DFT results

[r2SCAN] Mg₆NiPtPd₄ (space group I4/mmm, no. 139): cell volume per atom = 15.3 Å^3/atom
[r2SCAN] AgNaCu₂Se₂ (space group P3̄m1, no. 164): cell volume per atom = 18.8 Å^3/atom
[r2SCAN] SrTiSb (space group I4/mmm, no. 139), (110) biaxial strain, ε = -0.5%: cell volume per atom = 27.5 Å^3/atom
[PBEsol] ordered ZnS₀.₅Se₀.₂₅Te₀.₂₅ (space group P3m1, no. 156): cell volume per atom = 22.1 Å^3/atom
[r2SCAN] In₂AlAs₃ (space group Cm, no. 8) (remark: doubtful): cell volume per atom = 22.2 Å^3/atom
[LDA] Ba₂TiSnSe₆ (space group Fm3̄m, no. 225): cell volume per atom = 26.5 Å^3/atom
[PBEsol] Ca₂AuCu (space group P4/mmm, no. 123): cell volume per atom = 22.1 Å^3/atom
[HISS] YNbN₂ (space group P6₃/mmc, no. 194), (0001) biaxial strain, ε = +3%: cell volume per atom = 12.5 Å^3/atom
[LDA] L21 Co₂MnSb, P = 6 GPa: cell volume per atom = 12.2 Å^3/atom
[PBEsol] B8 AlAs, +2% strain applied along the [0001] axis: cell volume per atom = 18.1 Å^3/atom [experiment: unstrained AlAs (F-43m): volume = 22.67 Å³/atom (diffraction)]
[BEEF-vdW] Ti₃SnH (space group Pm3̄m, no. 221): cell volume per atom = 14.6 Å^3/atom
[LDA] wolframite-type ScTaO₄, -1% strain applied along the [010] axis: cell volume per atom = 11.3 Å^3/atom